First-principles data

crystal & symmetry & system & functional & remark & result & experiment \\
\hline
hexagonal LaNi$_{3}$Cu$_{2}$ & P6/mmm & +2.4% biaxial strain in the (0001) plane & r2SCAN meta-GGA & - & lattice constant a 5.170 Å; lattice constant c 3.863 Å; density 8.209 g/cm³; mean distance to the nearest neighbour 2.532 Å; shortest distance from Cu to its first shell of neighbours 2.441 Å; longest distance from Cu to its first shell of neighbours 2.441 Å & - \\
Heusler FeCo$_{2}$Sn & Fm-3m & - & r2SCAN meta-GGA & - & formation energy -0.07 eV/atom & - \\
monoclinic WAlO$_{4}$ & P2$_{1}$/c & - & DFT (PBEsol) & - & lattice constant a 5.394 Å; lattice constant b 4.519 Å; lattice constant c 5.474 Å; density 7.524 g/cm³; mean distance to the nearest neighbour 1.915 Å; β of the conventional cell 114.6 ° & WAlO4 (C2/m): density = 7.69 g/cm³ (single crystal) \\
hexagonal TaVN$_{2}$ & P-6 & - & DFT (PBEsol) & without LO-TO splitting & highest zone-center phonon frequency 737 cm-1 & - \\
zincblende AlAs & F-43m & +3% uniaxial strain along [110] & RS-DDH & - & theoretical band gap 1.91 eV & unstrained AlAs (F-43m): band gap = 2.16 eV (298 K) \\
monoclinic Au$_{5}$Ge & C2/m & - & DFT (PBEsol) & - & bulk modulus 150 GPa & - \\
rocksalt HfN & Fm-3m & -1.2% uniaxial strain along [111] & DFT (PBEsol) & - & theoretical band gap 0.00 eV & unstrained HfN (Fm-3m): band gap = 0 eV (a metal, no gap) \\
MgSb4O8 & P-1 & - & MACE-MPA-0 (machine-learned potential) & - & bulk modulus 75 GPa & - \\
trigonal RbYSnBr$_{6}$ & P312 & - & r2SCAN meta-GGA & without LO-TO splitting & highest zone-center phonon frequency 193 cm-1 & - \\
2H-NbS$_{2}$ & - & - & r²SCAN+D3(BJ) & - & lattice constant a 3.333 Å; lattice constant c 11.95 Å; density 4.536 g/cm³; mean distance to the nearest neighbour 2.472 Å; shortest distance from Nb to its first shell of neighbours 2.472 Å; longest distance from Nb to its first shell of neighbours 2.472 Å & a = 3.33, c = 11.95 Å (X-ray diffraction), density = 4.41 g/cm³ (hexagonal) \\
cubic AuAgZnIn & F-43m & - & DFT (PBEsol) & - & lowest optical phonon at the zone centre (negative if imaginary) 82.17 cm⁻¹ & - \\
Pd5Sn7 & I4mm & -4.5% uniaxial strain along [100], other dimensions held & HSE06 hybrid DFT & - & density of states within about 0.4 eV of the Fermi level 0.273 states/eV per atom; energy relative to the unstrained cell 22.32 meV/atom; uniaxial stress, positive in tension -8.070 GPa & - \\